Computed values

According to DFT-PBEsol, LiCoSc2 [Fm-3m] has an elastic stiffness coefficient c44 of 19.92 GPa, a Poisson's ratio from the Hill-averaged bulk and shear moduli of 0.346, an aggregate compressional wave velocity VP of 5.421 km s⁻¹, a S-wave velocity of the polycrystalline material of 2.628 km s⁻¹ and a Debye temperature derived from elastic moduli of 349.0 K. At the SevenNet-l3i5 (machine-learned potential) level, BC2P [Pmm2] (remark: doubtful: it relaxed to a cell whose proportions differ from the given one's by over 8%) shows an E_form of 0.27 eV atom⁻¹. At the hybrid DFT (HSE06) level, MgCd2MnS4 [Pm] (+3.6% shear, axes [100] and [001]) shows a maximum site-projected spin moment of 4.461 μ_B. At the DFT-PBEsol level, niobium monoarsenide (NbAs) [I4_1md] shows a cell parameter a of 3.440 Å, a c-axis length of 11.59 Å, a mass density of 8.125 g/cm^3 and an average distance from each atom to its closest neighbor of 2.603 Å. Experimentally, it has a = 3.454, c = 11.684 Å (tetragonal, powder, 300 K, synchrotron XRD) and a density of 7.93 g/cm³ (tetragonal). At the CHGNet 0.3.0 (machine-learned potential) level, Ti [Im-3m] shows an atomic volume of 17.5 A^3/atom. Experimentally, Ti (Im-3m) has a volume of 17.68 Å³/atom (298 K, diffraction). At the PET-MAD-S 1.6 (machine-learned potential) level, rock-salt lead(II) telluride shows an atomic volume of 35.1 A^3/atom. In the lab, PbTe (Fm-3m) shows a volume of 33.61 Å³/atom (298 K, diffraction). At the DFT-PBE level, NbFe6Ge6 [P6/mmm] (+1.5% shear, axes [1-100] and [0001]) shows a magnetization M of 0.91 μB/atom. According to SevenNet-l3i5 (machine-learned potential), Pb3SnSTe3 [P4/mmm] (remark: without LO-TO splitting) has a maximum zone-center phonon frequency (no LO-TO splitting) of 152 cm⁻¹. At the DFT-PBE level, nickel titanium oxide (NiTiO3) [R3c] shows an atomic volume of 10.2 A^3/atom. Measurements on NiTiO3 (R-3) find a volume of 10.11 Å³/atom (diffraction). At the DFT (LDA) level, GaGe2BiSe5 [P3m1] (remark: doubtful: it includes the strain energy of another functional's geometry) shows an E_form of -0.27 eV atom⁻¹. At the HSEsol level, lithium cesium chromate (CsLiCrO4) [F-43m] (-1.5% (111) biaxial strain) shows a calculated band gap of 4.12 eV. At the DFT (LDA) level, V2CN [P4/mmm] (-0.8% (110) biaxial strain) shows a lowest optical-branch frequency at the BZ center (negative for an imaginary mode) of 204.2 cm⁻¹. At the DFT (r2SCAN) level, BiSeS [C2/m] (remark: doubtful: it includes the strain energy of another functional's geometry) shows an E_form of -0.32 eV atom⁻¹. According to DFT-PBE, MgRu2 [Fd-3m] has a magnetization M of 0.28 μB/atom. According to DFT-PBE, HgMg2SeTe2 [I-4m2] (same cell size and shape as HgCd2SeTe2) has a compression modulus of 29 GPa. According to DFT-PBE, PtNiCu2 [C2/m] (at 3 GPa) has a density of states at the Fermi level of 0.578 states/eV per atom and a Fermi-surface average of vF of 4.663 10⁵ m/s.